## CrHfCN [I-4m2], SL with (m, n) = (1, 1)
DFT-LDA results
E<sub>f</sub>: -0.8 eV atom⁻¹

## U2CuNiP4 [P21/m], 2 + 2 superlattice
HSE06 hybrid DFT results
computed E<sub>gap</sub>: 0.0 eV

## T-yttrium tantalate [I4<sub>1</sub>/a]
WC results
remark: doubtful: it includes the strain energy of another functional's geometry
E<sub>f</sub>: -3.3 eV atom⁻¹
experimental value: YTaO4 (M' monoclinic, P2/c): formation enthalpy = -2067 kJ/mol, or -3.571 eV/atom (powder, 298 K, oxide melt solution calorimetry with literature oxide enthalpies)

## RhCo<sub>4</sub> [C2/m]
r2SCAN meta-GGA results
magnetization M: 1.7 μB per atom

## MgPbP<sub>2</sub> [I-42d]
rSCAN results
average electron effective mass: 0.10 m_0

## Cu2TlInSe4 [I-4], 1 + 1 superlattice
HSE06 hybrid DFT results
remark: doubtful: it includes the strain energy of another functional's geometry
E<sub>f</sub>: -0.5 eV atom⁻¹

## ordered CdSe<sub>0.5</sub>S<sub>0.5</sub> [P3m1], SL with (m, n) = (2, 2)
Stillinger-Weber (force field) results
compression modulus: 57 GPa

## HfCoNiSi3 [R3m]
r2SCAN meta-GGA results
length of lattice vector a: 3.861 Å
c-axis lattice parameter: 20.04 Å
density: 7.323 g/cc
mean NN distance: 2.345 Å
average distance from Co to its 8 nearest neighbors: 2.373 Å